Task: estimate the MACE-MPA-0 (machine-learned potential) result for FePI (Pmn2_1, #31) (remark: doubtful: it relaxed to a cell whose proportions differ from the given one's by over 8%).
Answer: V/N 19.5 Å³ per atom

Experiment gives MnTe (P63/mmc) a volume of 25.20 Å³/atom (diffraction).
Task: estimate the DFT (PBEsol) result for MnTe (P6_3/mmc, #194).
Answer: V/N 21.5 Å³ per atom

Q: What does MACE-MPA-0 (machine-learned potential) give for MoP2 (C2/m) (+1% uniaxial strain along [010])?
A: The V/N is 14.9 Å³ per atom.

Experiment gives unstrained Sn4Pt (Ccce) a volume of 23.39 Å³/atom (diffraction).
Q: What does PET-MAD-S 1.6 (machine-learned potential) give for Sn4Pt (Ccce, #68) (-1.5% uniaxial strain along [001])?
A: The V/N is 23.9 Å³ per atom.

Q: What does PET-OMat-S (machine-learned potential) give for MoW2O9 (Cmmm, #65)?
A: The V/N is 15.5 Å³ per atom.

Task: estimate the PET-OMAD-S (machine-learned potential) result for HfTe2 (Fd-3m).
Answer: V/N 29.4 Å³ per atom

Task: estimate the DFT (PBEsol) result for K4PBr (R-3m, #166).
Answer: V/N 39.5 Å³ per atom

Experimentally, Hg3K2Ge2S8 (C2) has a volume of 25.76 Å³/atom (293 K, diffraction).
Task: estimate the r2SCAN+D3(BJ) result for β-Hg3K2Ge2S8.
Answer: V/N 25.7 Å³ per atom

Q: What does DFT (LDA) give for W2Nb2Se7Te (Cm, #8) (-1.5% biaxial strain in the (100) plane)?
A: The V/N is 20.4 Å³ per atom.

Task: estimate the DFT (r2SCAN) result for CdAl3 (P-6m2).
Answer: V/N 17.6 Å³ per atom

Q: What does EAM (force field) give for AgPtTa3W3 (Pmmm, #47) (-1.5% biaxial strain in the (001) plane) (remark: doubtful: it relaxed to a cell whose proportions differ from the given one's by over 8%)?
A: The V/N is 16.8 Å³ per atom.

Q: What does DFT (r2SCAN) give for ZrTiN2 (Cmmm) (-1% biaxial strain in the (010) plane)?
A: The V/N is 10.7 Å³ per atom.

Q: What does PBE+D3 give for NaLuSSe (I4_1md, #109) (+1% uniaxial strain along [110])?
A: The V/N is 22.4 Å³ per atom.

Task: estimate the DFT (PBE) result for TiSi (Cmmm, #65).
Answer: V/N 14.7 Å³ per atom

Task: estimate the rev-vdW-DF2 result for WOSe (P-6m2, #187) (-1.5% uniaxial strain along [0001]).
Answer: V/N 15.5 Å³ per atom

Q: What does PBE+U give for Tl2Gd2SrP4 (Pnnm, #58)?
A: The V/N is 27.8 Å³ per atom.

Q: What does DFT (PBE) give for Ga3PAsSb (P3m1)?
A: The V/N is 25.0 Å³ per atom.

Q: What does PET-OMAD-S (machine-learned potential) give for NbS2 (P4_2/mnm, #136)?
A: The V/N is 19.6 Å³ per atom.

Q: What does AM05 give for Pb4SnGe5 (I-4, #82)?
A: The V/N is 31.9 Å³ per atom.

Task: estimate the DFT (PBEsol) result for zinc-blende BeSe (F-43m) (-3.6% uniaxial strain along [111]).
Answer: V/N 16.5 Å³ per atom

Q: What does DFT (PBEsol) give for Ni3PtSi4 (Pm, #6)?
A: The V/N is 12.6 Å³ per atom.

Task: estimate the DFT (LDA) result for TiTa2N3 (P-6m2, #187) (at 4 GPa).
Answer: V/N 9.9 Å³ per atom

In experiments on AlBa3As3 (Cmce), the volume is 32.33 Å³/atom (200 K, diffraction).
Q: What does PET-OMAD-S+D3(BJ) (machine-learned potential) give for AlBa3As3 (Cmce, #64)?
A: The V/N is 30.5 Å³ per atom.

Q: What does DFT (PBEsol) give for GeSi3O8 (P-4, #81) (+1% uniaxial strain along [100])?
A: The V/N is 15.5 Å³ per atom.